First-principles data

Within GGA-PBEsol, Li2YTe2F [Cmmm] is found to have a density of 3.992 g/cm³, a mean distance to the nearest neighbour of 2.601 Å, a lattice constant a of 7.916 Å, a lattice constant b of 9.174 Å, a lattice constant c of 4.319 Å and a mean distance from the Li site to its 8 nearest neighbours of 3.150 Å.
Within GGA-PBEsol, TiV4Mo [F-43m] (ε_[001] = +0.8%, uniaxial) is found to have a density of 6.839 g/cm³, a mean distance to the nearest neighbour of 2.595 Å, a shortest distance from V to its first shell of neighbours of 2.452 Å, a longest distance from V to its first shell of neighbours of 2.471 Å and a mean transverse strain of -0.322 %.
ordered Ba0.5Ca0.5ZrO3 [Imm2] was studied in GGA-PBE, where its density equals 5.298 g/cm³, its mean distance to the nearest neighbour equals 2.191 Å, its lattice constant a equals 5.917 Å, its lattice constant b equals 8.238 Å, its lattice constant c equals 5.862 Å and its mean distance from the Zr site to its 6 nearest neighbours equals 2.120 Å.
ordered Ge0.75Sn0.25 [P3m1] was studied in GGA-PBEsol, where its density equals 5.436 g/cm³, its mean distance to the nearest neighbour equals 2.524 Å, its lattice constant a equals 4.168 Å, its lattice constant c equals 13.67 Å and its mean distance from the Sn site to its 4 nearest neighbours equals 2.605 Å.
grattarolaite (Fe3PO7) [R3m] was studied in GGA-PBEsol (remark: not the ground state), where its density equals 3.984 g/cm³, its mean distance to the nearest neighbour equals 1.740 Å, its lattice constant a equals 8.049 Å, its lattice constant c equals 6.920 Å and its mean distance from the Fe site to its 5 nearest neighbours equals 1.977 Å. Experiment gives it a density of 4.06 g/cm³ (single crystal, 298 K, X-ray diffraction) and a = 7.998, c = 6.854 Å (rhombohedral, non-centrosymmetric, single crystal, hexagonal setting, single-crystal X-ray diffraction).
Within GGA-PBE, Al6P3As2Sb [P3m1] is found to have a density of 3.149 g/cm³, a mean distance to the nearest neighbour of 2.434 Å, a lattice constant a of 4.017 Å, a lattice constant c of 19.86 Å and a mean distance from the Al site to its 4 nearest neighbours of 2.470 Å.
SrZrO3 (SZO) [P4mm] was studied in GGA-PBEsol, where its density equals 5.344 g/cm³, its mean distance to the nearest neighbour equals 2.160 Å, its lattice constant a equals 4.108 Å, its lattice constant c equals 4.177 Å and its mean distance from the Sr site to its 4 nearest neighbours equals 2.667 Å. Measurements on SrZrO3 (Pnma) find a density of 5.48 g/cm³.
Rh5Ni3 [Cmm2] was studied in GGA-PBE, where its density equals 11.03 g/cm³, its mean distance to the nearest neighbour equals 2.586 Å, its lattice constant a equals 5.316 Å, its lattice constant b equals 7.439 Å, its lattice constant c equals 5.258 Å and its mean distance from the Rh site to its 12 nearest neighbours equals 2.644 Å.
Within GGA-PBE, ZnGeAs2 (zinc germanium arsenide) [Pna2_1] is found to have a density of 5.085 g/cm³, a mean distance to the nearest neighbour of 2.468 Å, a lattice constant a of 6.975 Å, a lattice constant b of 8.096 Å, a lattice constant c of 6.658 Å and a mean distance from the As site to its 4 nearest neighbours of 2.481 Å. In the lab, ZnGeAs2 (chalcopyrite, I-42d) shows a density of 5.32 g/cm³.
Within GGA-PBE, ordered MgS0.6Te0.4 [R3m] is found to have a density of 2.881 g/cm³, a mean distance to the nearest neighbour of 2.533 Å, a lattice constant a of 4.242 Å, a lattice constant c of 52.46 Å and a mean distance from the Mg site to its 4 nearest neighbours of 2.614 Å.
rutile manganese(II) fluoride was studied in GGA-PBEsol, where its density equals 3.938 g/cm³, its mean distance to the nearest neighbour equals 2.093 Å, its lattice constant a equals 4.878 Å, its lattice constant c equals 3.294 Å and its mean distance from the Mn site to its 6 nearest neighbours equals 2.120 Å. In the lab, MnF2 (P42/mnm) shows a density of 3.98 g/cm³ (single crystal) and a = 4.873 Å (rutile).
ordered Hf0.75Zr0.25S2 [P-4m2] was studied in GGA-PBE, where its density equals 5.950 g/cm³, its mean distance to the nearest neighbour equals 2.534 Å, its lattice constant a equals 4.385 Å, its lattice constant c equals 12.82 Å and its mean distance from the S site to its 2 nearest neighbours equals 2.535 Å.